DFT results

h-WO3 (#191), +1.12% shear strain between [1-100] and [0001] by DFT (PBEsol) => strain energy 0.355 meV/atom, stress in shear 0.667 GPa
Co2Ta (#227), at 12 GPa by HISS => near-Fermi-level density of states (DOS, window half-width ≈ 0.2 eV) 0.551 states/eV per atom, spin polarisation in the vicinity of the Fermi level 27.19 %, largest local magnetic moment (spin contribution) 1.563 μB
Nb2Y2SiO9 (#12) by DFT (PBEsol) => formation energy from the elements -3.04 eV atom⁻¹
chalcopyrite AlCuSe2, +3% biaxial strain in the (100) plane, other dimensions held by GLLB-SC => directional harmonic mean hole mass ⟨1/m_h*⟩⁻¹ 0.503 m0
TlRhRuTi (#216) by DFT (PBEsol) => lowest optical-branch frequency at the BZ center (negative for an imaginary mode) 175.7 cm-1
Mo2SSe3 (Pmn21) by r2SCAN+rVV10 => V/N 20.6 Å3/atom
Bi6S2Te7 (#12) by r2SCAN meta-GGA => formation energy from the elements -0.27 eV atom⁻¹
Ba4Mg4AsP3O2 (Amm2), -4.5% biaxial strain in the (010) plane by r2SCAN meta-GGA (remark: doubtful: two programs disagree under PBEsol) => strain energy 43.04 meV/atom
Mg2HgS2Te (#156), -0.5% uniaxial strain along [0001] by r2SCAN meta-GGA => V/N 26.8 Å3/atom
Li2CdSiTe4 (I-42m), -1.5% uniaxial strain along [001] by HSE06 hybrid DFT => computed energy band gap 2.09 eV
Mg2Hg2SSe3 (R3m) by DFT (PBEsol) => formation energy from the elements -0.71 eV atom⁻¹
GaS (#166), +1% biaxial strain in the (10-10) plane by TASK => computed direct gap E_g,dir 3.035 eV [lab value: GaS (3-layer polytype, R-3m): band gap = 2.55 eV (film, room-temperature photoluminescence)]
A15 Nb by r2SCAN meta-GGA => near-Fermi-level density of states (DOS, window half-width ≈ 0.2 eV) 1.390 states/eV per atom, Hill shear modulus 7.64 GPa, aggregate Young's modulus Y (VRH) 22.57 GPa, C11 178.4 GPa, C12 167.6 GPa, C44 9.66 GPa [lab value: Nb (Im-3m): Young's modulus = 105 GPa (293 K, isotropic aggregate); Nb (bcc, Im-3m): shear modulus = 37.5 GPa (polycrystal, 298 K)]
Mg6SSeTe4 (#156) by PBEsol+D3 => directional harmonic mean hole mass ⟨1/m_h*⟩⁻¹ 0.550 m0
KB2BiO6 (#148) by SevenNet-0 (machine-learned potential) => bulk modulus B 39 GPa
B3AlNAs3 (P3m1) by r2SCAN meta-GGA => density 4.491 g/cm3, mean distance to the closest neighbouring atom 1.958 Å, cell length a 3.346 Å, lattice constant c 11.37 Å, average distance from the B site to its first coordination shell 1.983 Å
CH6N4O4 (#14), at 2 GPa by DD-r2SCANH (remark: doubtful: the step to a band edge, which was taken from another method's bands, may not hold here) => computed direct gap E_g,dir 5.145 eV
SiO2 (Ama2), at 4 GPa by HSE06 hybrid DFT => computed energy band gap 7.93 eV [lab value: SiO2 (phase not stated) at ambient pressure: band gap = 9.0 eV (300 K)]
SnAs4Se7 (#164), on the lattice of SnSb4Se7 by HSE06 hybrid DFT (remark: doubtful) => computed energy band gap 0.26 eV
SnAg3 (#194) by HSE12s => computed energy band gap 0.00 eV [lab value: SnAg3 (Pmmn): band gap = 0 eV (a metal, no gap)]
SnO2 (#122) by DFT (PBEsol) => V/N 22.1 Å3/atom [lab value: SnO2 (P42/mnm): volume = 11.92 Å³/atom (diffraction)]
Sc2MgGe2 (#127) by r2SCAN meta-GGA => near-Fermi-level density of states (DOS, window half-width ≈ 0.2 eV) 0.282 states/eV per atom
Ti4MgN5 (#71) by HSE06 hybrid DFT => formation energy from the elements -1.69 eV atom⁻¹
Cu3Ge (Pm-3m), +0.75% shear strain between [001] and [110] by r2SCAN meta-GGA => near-Fermi-level density of states (DOS, window half-width ≈ 0.2 eV) 0.296 states/eV per atom, average Fermi velocity 10.35 10⁵ m/s, strain energy 0.148 meV/atom, stress in shear 0.524 GPa
TaO2 (#166) by DFT-LDA (remark: doubtful: it includes the strain energy of another functional's geometry) => formation energy from the elements -2.64 eV atom⁻¹
Sn2Pd2Y (#129) by r2SCAN meta-GGA => lowest optical-branch frequency at the BZ center (negative for an imaginary mode) 31.12 cm-1
Mg2Zn4Se4TeS (Cm) by PET-OMat-S (machine-learned potential) => V/N 25.1 Å3/atom
C6H7N3OS (#14), at 2 GPa by r2SCAN+D3(BJ)-ATM => V/N 9.2 Å3/atom [lab value: C6H7N3OS (P21/c) at ambient pressure: volume = 9.96 Å³/atom (294 K, diffraction)]
Cd4HgTe2Se3 (Cm) by DFT (PBEsol) (remark: doubtful: it relaxed to a cell whose proportions differ from the given one's by over 8%) => C44 12.23 GPa, polycrystalline Poisson's ratio ν (Hill average) 0.363, isotropic aggregate V_P 3.264 km/s, transverse elastic wave velocity in the polycrystal 1.514 km/s, Debye temperature from elastic wave velocities 162.1 K
Ga6InSb3As4 (#160) by DFT (PBEsol) => V/N 26.0 Å3/atom
PdGeS2Se (C2/m), -0.75% biaxial strain in the (010) plane by r2SCAN+rVV10 => electron effective mass m* 0.39 m0
GaCu2La (#194) by mBEEF => formation energy from the elements -0.40 eV atom⁻¹